| compound | symmetry | case | functional | remark | V/N [A^3/atom] | measured |
|---|---|---|---|---|---|---|
| LaTiSbO6 | P312 | - | TM | - | 13.6 | - |
| Zn3SnSe2Te2 | P4/mmm | - | DFT (r2SCAN) | - | 23.6 | - |
| In2Al4As3P3 | P3m1 | -1.5% (0001) biaxial strain | PET-OMAD-S (machine-learned potential) | - | 22.8 | - |
| Ag2HgSiS3Te | Cm | -2% (010) biaxial strain | DFT (r2SCAN) | - | 23.9 | - |
| LiMoPO | Pmma | -1.2% (100) biaxial strain | DFT-PBEsol | - | 13.8 | - |
| ordered Ta0.5Nb0.5Mo | Pmmm | - | hybrid DFT (HSE06) | - | 16.5 | - |
| RbCaSbBr6 | P312 | - | DFT-PBEsol | - | 38.5 | - |
| Sn4S3Te | Amm2 | +1.6% biaxial strain in the (100) plane | SevenNet-0 (machine-learned potential) | - | 28.6 | - |
| Hg2Cd3S4Te | R3m | +1.5% (10-10) biaxial strain | SOGGA | - | 26.7 | - |
| SrAg2GeS3Se | P21 | - | DFT (r2SCAN) | - | 23.4 | - |
| dhcp Al | - | - | PET-OMAD-S (machine-learned potential) | - | 16.2 | Al (Fm-3m): volume 16.41 Å³/atom (diffraction) |
| CaMnTeSO8 | P3m1 | - | PET-OMat-S (machine-learned potential) | - | 15.2 | - |
| ScMoN2 (scandium molybdenum nitride) | R-3m | - | DFT (r2SCAN) | - | 10.5 | - |
| AuGaS2 (gold gallium sulfide) | I-42d | - | DFT (LDA) | - | 20.5 | - |
| Ga2Al3BAs6 | Cm | +2.4% (010) biaxial strain | GFN1-xTB (tight binding) | - | 21.5 | - |
| C18H14O2S2 | P-1 | - | optB88-vdW | - | 10.0 | volume 10.94 Å³/atom (293 K, diffraction) |
| C5H5ClIAs | P2_1/m | P = 3 GPa | r²SCAN+D3(BJ) | - | 13.4 | - |
| In7GaSe5S3 | P3m1 | - | PBEsol+D3(BJ) | - | 26.3 | - |
| intermetallic La2HfScGa4 | P4/mmm | - | DFT (r2SCAN) | - | 22.2 | - |
| intermetallic ScNiCuAl | P-3m1 | - | SevenNet-0 (machine-learned potential) | - | 15.0 | - |
| Eu2HgSeTe2 | I4/mmm | - | hybrid DFT (HSE06) | doubtful: it relaxed to a cell whose proportions differ from the given one's by over 8% | 33.1 | - |
| Hg7S3Te4 | R3m | - | DFT-PBEsol | - | 30.6 | - |
| HfZr5C6 (hafnium zirconium carbide) | P6/mmm | - | HISS+SOC | - | 13.3 | - |
| intermetallic ScPtNiCu | Pmmm | - | DFT-PBEsol | - | 13.7 | - |